Calculated properties

tetragonal RuCrZrTi (P4mm)
functional: DFT (r2SCAN)
total magnetic moment per atom: 0.42 μB/atom

monoclinic TaRbSCl4 (C2), +2% biaxial strain in (010), no Poisson relaxation
functional: hybrid DFT (HSE06)
computed Eg^dir: 3.639 eV

rhombohedral NiIr4Si2 (R-3m), +1.5% isotropic strain within the (0001) plane
functional: DFT (r2SCAN)
atomic volume: 13.8 Å³ per atom

rhombohedral TlBa2KI6 (R3)
functional: DFT (r2SCAN)
remark: without LO-TO splitting
top zone-centre optical mode: 105 cm⁻¹

tetragonal Cu2AgSbTe4 (I-42m)
functional: DFT (r2SCAN)
DOS within ~0.2 eV of EF: 0.169 states/eV per atom

tetragonal PdCa2H4 (I4/mmm)
functional: DFT (r2SCAN)
a: 3.547 Å
cell length c: 13.80 Å
theoretical density: 3.647 g/cm³
mean NN distance: 1.987 Å

rhombohedral Ba4N2FBr (R-3m)
functional: DFT (PBEsol)
remark: without LO-TO splitting
top zone-centre optical mode: 416 cm⁻¹

ZrPtGe (P-6m2)
functional: hybrid DFT (HSE06)
DOS within ~0.2 eV of EF: 0.287 states/eV per atom
average electron speed at the Fermi level: 7.033 10⁵ m/s

M-type LuTaO4 (C2/c)
functional: PET-OMAD-S (machine-learned potential)
atomic volume: 11.8 Å³ per atom
expt.: LuTaO4 (P2/c): volume = 11.92 Å³/atom (diffraction)

tetragonal NiRuSc2 (P4/mmm), P = 10 GPa
functional: vdW-DF3-opt2
remark: doubtful
average electron speed at the Fermi level: 3.956 10⁵ m/s

orthorhombic Ni5Pd (Cmmm)
functional: PET-OMat-S (machine-learned potential)
polycrystalline shear modulus in the Voigt-Reuss-Hill approximation: 82.09 GPa
aggregate Young's modulus Y (VRH): 216.0 GPa
isotropic Poisson ratio (VRH): 0.316
polycrystalline longitudinal elastic wave velocity vl: 5.650 km s⁻¹
transverse acoustic velocity vT in polycrystalline form: 2.932 km s⁻¹
ΘD (elastic): 431.7 K

orthorhombic BaAs2InS4 (I222)
functional: r2SCAN+SOC
remark: doubtful: it includes the strain energy of another functional's geometry
enthalpy of formation: -0.76 eV per atom

monoclinic Ca3NF3 (P2_1/m)
functional: DFT (r2SCAN)
atomic volume: 15.1 Å³ per atom

rhombohedral RbGeP (R3m)
functional: WC
computed Eg^dir: 0.606 eV

orthorhombic PtTa (Cmcm)
functional: WC
DOS within ~0.2 eV of EF: 0.903 states/eV per atom
average electron speed at the Fermi level: 3.178 10⁵ m/s

monoclinic CdSrBaB2O6 (Cm)
functional: HISS
average electron effective mass: 0.47 m₀